{"compound": "trigonal Ta2VC3", "space_group": "P-3m1", "system": "neutral vacant carbon site (Va_C)", "method": "DFT-r2SCAN", "change of the net moment by a vacancy [μB]": 0.02}
{"compound": "orthorhombic Rb2S5", "space_group": "P212121", "expt.": "volume = 28.90 Å³/atom (diffraction)", "method": "r2SCAN+rVV10", "volume [Å³/atom]": 27.8}
{"compound": "orthorhombic ZrOsH3", "space_group": "Cmcm", "method": "r2SCAN+rVV10", "shear modulus [GPa]": 75, "Young's modulus [GPa]": 196}
{"compound": "orthorhombic Rb2CuTaS4", "space_group": "Fddd", "system": "(001) slab", "method": "r2SCAN+rVV10", "surface energy [J/m2]": 0.20}